Calculated properties

Formula, Symmetry, Case, Theory, Remark, Result, experimental value
ordered Ta0.5Nb0.5W, F-43m, at 6 GPa, r2SCAN, -, average volume per atom 16.4 Å³/atom, -
ordered Hf0.5Ti0.5S2, P-3m1, -1% biaxial strain in the (0001) plane, PBE+D3(BJ), -, wavenumber of the lowest-lying optical phonon at the Brillouin zone centre (negative if imaginary) 34.03 cm-1, -
fluorite-type ruthenia, -, -, MACE-MPA-0 (machine-learned potential), -, average volume per atom 9.7 Å³/atom, RuO2 (P42/mnm): volume 10.46 Å³/atom (diffraction)
Y2InGaO6, P-6m2, "+1% biaxial strain in the (10-10) plane, other dimensions held", SevenNet-0 (machine-learned potential), -, strain-induced change in total energy 2.748 meV/atom; mean in-plane stress (negative in compression) 3.137 GPa, -
Hf2VN3, P21/m, spins ferromagnetic, HSEsol, -, maximum local spin moment 2.138 Bohr magnetons, -
Lu2AsPO8, I-4m2, -1.6% biaxial strain in the (100) plane, PBEsol, doubtful, strain-induced change in total energy 8.206 meV/atom, -
ZrW3Si2Ge2, Pmm2, -, PET-OMat-S (machine-learned potential), doubtful: it relaxed to a cell whose proportions differ from the given one's by over 8%, wavenumber of the lowest-lying optical phonon at the Brillouin zone centre (negative if imaginary) 67.40 cm-1, -
Ga3AlP3Sb, Amm2, -, PBEsol, -, calculated VBM–CBM gap 0.00 eV, -
As2Sb2SeTe5, R3m, -, SevenNet-0+D3(BJ) (machine-learned potential), -, wavenumber of the lowest-lying optical phonon at the Brillouin zone centre (negative if imaginary) 14.47 cm-1, -
Hf2TiS6, -, "sheet, +1.5% biaxial strain in its plane", PBEsol, -, strain-induced change in total energy 4.334 meV/atom; average in-plane stress (tensile positive) 1.399 N/m, -
ordered Hf0.75Ti0.25S2, I-42m, at 6 GPa, PBEsol, -, unit-cell parameter a 5.999 angstrom; cell length c 12.38 angstrom; crystallographic density Dx 6.258 g cm⁻³; avg. NN distance rNN 2.400 angstrom; distance from hafnium to the closest atom in its first coordination shell 2.460 angstrom; longest Hf–neighbour distance in the first coordination sphere 2.603 angstrom, -
PdNiGeSi, Pm, -, r2SCAN, -, DOS within ~0.2 eV of EF 0.281 states/eV per atom, -
alpha-elemental bismuth, -, -, LDA, doubtful, DOS within ~0.4 eV of EF 0.195 states/eV per atom, -
Al5P4As, R3m, -, BLYP, -, hole effective mass (harmonic mean over directions) 0.383 m0, -
KCo2SbAs, I4mm, -2.25% uniaxial strain along [001], LDA, -, average volume per atom 19.4 Å³/atom, -
Cu2BiSb, P-6m2, -3% biaxial strain in the (0001) plane, PBEsol+D3(BJ), -, calculated VBM–CBM gap 0.00 eV, -
moschelite (dimercury diiodide), I4/mmm, -, r²SCAN+D3(BJ), -, ΔEf -0.48 eV atom⁻¹, formation enthalpy -121.3 kJ/mol for Hg2I2 (298 K)
NaCl-type caesium bromide, -, at 2 GPa, PBEsol, without LO-TO splitting, maximum zone-center phonon frequency (no LO-TO splitting) 95 cm-1, CsBr (Pm-3m) at ambient pressure: highest zone-centre phonon 76.39 cm⁻¹ (measured phonon dispersion)
Ni2CuSn, P4/mmm, P4/mmm order with 67% unlike pairs, PBEsol, -, DOS within ~0.4 eV of EF 0.565 states/eV per atom, -
Na2AlBC2, P-6m2, at 4 GPa, LAK, -, average volume per atom 11.8 Å³/atom, -
InAlO3, R3m, on the lattice of GaAlO3, HSE06, -, calculated VBM–CBM gap 4.95 eV, -
GeSi5, P3m1, +2.25% biaxial strain in the (0001) plane, LDA, -, average volume per atom 20.9 Å³/atom, -
InGaSeTe, P-6m2, -, r²SCAN+rVV10, -, calculated VBM–CBM gap 0.28 eV, -
ScSbTe3, -, ultrathin sheet, PBEsol, doubtful, E_vac − E_VBM 4.53 eV, -